DFT results

* ScAg2 in I4/mmm: r2SCAN ΔEf -0.29 eV atom⁻¹
* Ti3SiC2 in P63/mmc: vdW-DF2 average volume per atom 12.7 A^3/atom; vs observed: volume = 11.96 Å³/atom (diffraction)